Simulation summary

According to PBEsol, monoclinic Co3FeB4 [Pm] (-1.5% [010] uniaxial strain) has a net magnetic moment of 0.11 μB per atom.

According to r2SCAN-L, W2AlInS8 [Cm] has a mean electron effective mass of 0.90 electron masses.

At the r2SCAN level, trigonal Al3Cu2Pt [P-3m1] shows a volume of 13.4 Å³ per atom.

At the LDA level, LuPb [I41/amd] shows a density of states within about 0.2 eV of the Fermi level of 0.356 states/eV per atom and a mean Fermi velocity of 5.286 10⁵ m/s.

At the r2SCAN level, cubic BiRhSe [P213] ((111)-plane biaxial strain: +2%) shows a theoretical band gap of 0.26 eV.

According to r2SCAN, Co3Zn2B2 [Cmmm] (spins alternating (100) planes) has a net magnetic moment of 0.00 μB per atom.

At the PBEsol level, triclinic GaInB2N4 [P1] shows a mean electron effective mass of 0.30 electron masses.

At the vdW-DF2 level, hexagonal PdSe (palladium(II) selenide) [P63/mmc] (remark: doubtful) shows a mean Fermi velocity of 3.994 10⁵ m/s.

According to GFN1-xTB (tight binding), Al2Ga3P4As [R3m] has a volume of 22.1 Å³ per atom.

According to PBEsol, tetragonal Mn2LaSr2O7 [I4mm] (opposite spins on successive (110) layers) has a density of states within about 0.4 eV of the Fermi level of 0.152 states/eV per atom, a largest spin moment on one atom of 2.992 μB and an energy relative to the ferromagnetic start of 37.46 meV per Mn atom. In the lab, Mn2LaSr2O7 (bilayer Ruddlesden-Popper, tetragonal, type-A AFM, I4/mmm) shows an ordered moment of 2.63 μB (for Mn, 20 K, single crystal neutron diffraction).

At the GLLB-SC level, AgCd2GaS4 [Pmn21] shows a mean electron effective mass of 0.17 electron masses.

According to MACE-MPA-0 (machine-learned potential), triclinic Sc5LuSe4S4 [P-1] has a volume of 21.8 Å³ per atom.

At the PET-OMat-S (machine-learned potential) level, tetragonal V2Si [I4/mcm] shows a volume of 13.4 Å³ per atom.

At the MACE-MPA-0+D3(BJ) (machine-learned potential) level, CClF3 [Cmc21] (remark: doubtful: it relaxed to a cell whose proportions differ from the given one's by over 8%) shows a volume of 16.7 Å³ per atom.

According to PET-OMat-S (machine-learned potential), orthorhombic Ni2PtCo3Fe2 [Cmmm] has a bulk modulus of 186 GPa.

At the r2SCAN level, La4RhAu2In [R-3m] (at 4.5 GPa) shows a volume of 25.2 Å³ per atom.